Calculated properties

According to r2SCAN-L, TaWNb₂C₄ (Pmm2) has a volume of 11.3 Å³ per atom. According to LDA, copper indium selenide (CuInSe₂) (P3m1) has a volume of 23.6 Å³ per atom. As measured, CuInSe2 (I-42d) has a volume of 24.30 Å³/atom (293 K, diffraction). According to OFR2, Ga₃AlP₂Bi₂ (P3m1) has a volume of 25.3 Å³ per atom. According to AM05, InTlSe₂ (R3m) has a volume of 27.0 Å³ per atom. Experiment gives InTlSe2 (I4/mcm) a volume of 27.77 Å³/atom (diffraction). According to PET-OMat-S (machine-learned potential), LaPtSi (I41md) has a volume of 22.4 Å³ per atom. At the HSE06 level, SrLaInSn (F4̄3m) shows a volume of 31.7 Å³ per atom. According to HSE06, Hg3ZnTe4 (Amm2) has a volume of 33.6 Å³ per atom. At the r2SCAN level, TiNiSi₄ (R3̄m) (+0.75% uniaxial strain along [11-20]) shows a volume of 14.7 Å³ per atom. At the PBEsol level, ScIn₃S₆ (R3) shows a volume of 21.6 Å³ per atom. At the LDA level, SbGaTe₃ (P2₁/m) shows a volume of 30.2 Å³ per atom. According to AM05, BAl₃N₃P (Amm2) has a volume of 11.2 Å³ per atom. At the LDA level, Y₄AgGa (P4/mmm) shows a volume of 24.6 Å³ per atom. At the MACE-MPA-0 (machine-learned potential) level, K4OBrI (I4mm) shows a volume of 34.1 Å³ per atom. According to r2SCAN, Sc2S2O6ClF (Pm) has a volume of 16.1 Å³ per atom. According to r2SCAN, MgCuSe2 (Cm) has a volume of 23.2 Å³ per atom. At the rSCAN level, BaPdGa (P6̄m2) shows a volume of 27.4 Å³ per atom. According to PBEsol, CsBrF₂ (R3̄m) (-1.5% biaxial strain in the (0001) plane) has a volume of 22.7 Å³ per atom. According to Stillinger-Weber (force field), CdZn3S3Te (P3m1) (+1.5% uniaxial strain along [1-100]) has a volume of 23.4 Å³ per atom. At the MACE-MPA-0 (machine-learned potential) level, LaMg (Cmcm) (remark: doubtful: it relaxed to a cell whose proportions differ from the given one's by over 8%) shows a volume of 32.2 Å³ per atom. In the lab, LaMg (Pm-3m) shows a volume of 31.17 Å³/atom (diffraction). According to r2SCAN, Mg3Cd2ZnTe6 (P-4m2) has a volume of 33.4 Å³ per atom. According to LDA, GaGeSb (P3̄m1) has a volume of 26.1 Å³ per atom. At the EAM (force field) level, Cu₂Au (Immm) shows a volume of 13.7 Å³ per atom. According to r2SCAN+rVV10, Y2Co2In (Immm) has a volume of 20.3 Å³ per atom. According to MACE-MPA-0 (machine-learned potential), HfZrMoIr (P4mm) has a volume of 18.1 Å³ per atom. According to r2SCAN+SOC, V (Pm-3n) has a volume of 13.5 Å³ per atom. In the lab, V (Im-3m) shows a volume of 13.86 Å³/atom (diffraction). According to HSE06, RuPt₂CuAl₂ (P4̄m2) has a volume of 16.6 Å³ per atom. According to LDA, MnFe (P-6m2) has a volume of 9.8 Å³ per atom. According to PBEsol, zinc-blende CdTe (F-43m) (-1% biaxial strain in the (111) plane) has a volume of 33.8 Å³ per atom. In the lab, unstrained CdTe (F-43m) shows a volume of 34.01 Å³/atom (diffraction). According to TM, In₃Ga (Pm3̄m) has a volume of 22.9 Å³ per atom. At the MACE-MPA-0 (machine-learned potential) level, MgYGaSn (Pmmm) shows a volume of 22.7 Å³ per atom. According to MACE-MPA-0 (machine-learned potential), Ru₂Ga₂Ge (P3̄m1) has a volume of 16.1 Å³ per atom. At the OFR2 level, SrIr₂Si₂ (I4/mmm) shows a volume of 17.6 Å³ per atom.